Calculated properties

Calculations on Li3MgZrNb3W4O24 [R3] with r2SCAN meta-GGA yield a formation energy of -2.66 eV per atom.
Calculations on orthorhombic In3Cu2Pt3 [Cmcm, #63] with r2SCAN meta-GGA yield a formation energy of -0.45 eV per atom.
With r2SCAN meta-GGA, we obtain for rhombohedral Ni3Yb [R-3m, #166] a formation energy of -0.27 eV per atom. Measurements on it find a formation enthalpy of -104 kJ/mol, or -0.2695 eV/atom.
Calculations on β-SrSi2 [I41/amd] with r2SCAN meta-GGA yield a formation energy of -0.41 eV per atom. In experiments on SrSi2 (I41/amd), the formation enthalpy is -120.9 kJ/mol (298 K, Knudsen effusion mass spectrometry and weight loss).
Calculations on PbMgSc4S8 [F-43m] with HSE06 hybrid DFT yield a formation energy of -1.81 eV per atom.
With r2SCAN meta-GGA, we obtain for KNa5AlAs3 [P-1] a formation energy of -0.61 eV per atom.
Calculations on cubic Zn3Zr3N [Fd-3m, #227] with r2SCAN meta-GGA yield a formation energy of -0.85 eV per atom.
With rev-vdW-DF2, we obtain for trigonal WN2H [P3m1, #156] a formation energy of -0.37 eV per atom.
Calculations on orthorhombic Fe3O5 [Ima2, #46] with r2SCAN meta-GGA yield a formation energy of -1.45 eV per atom.
Calculations on orthorhombic GeRuSe [Pmn21, #31] with r2SCAN+rVV10 yield a formation energy of -0.39 eV per atom.
With r2SCAN meta-GGA, we obtain for cubic Ga3Zn4B3O13 [P-43n, #218] a formation energy of -2.05 eV per atom.
Calculations on calcite-type gallium borate [R-3c, #167] with r2SCAN meta-GGA yield a formation energy of -2.33 eV per atom.